Computed values

With BLYP, we obtain for V2MoFe in Fm-3m a bulk modulus B of 207 GPa.
Calculations on niobium monoarsenide (NbAs) in Cmcm with DFT (PBEsol) yield a bulk modulus B of 175 GPa. Experimentally, NbAs (tetragonal, I41md) has a bulk modulus of 179.6 GPa (powder, 300 K, high-pressure XRD).
Calculations on PbPtO3 in Cmcm with MACE-MPA-0+D3(BJ) (machine-learned potential) yield a bulk modulus B of 103 GPa.
Calculations on lutetium oxide iodide (LuOI) in P4/nmm with r2SCAN+D3(BJ) yield a bulk modulus B of 38 GPa.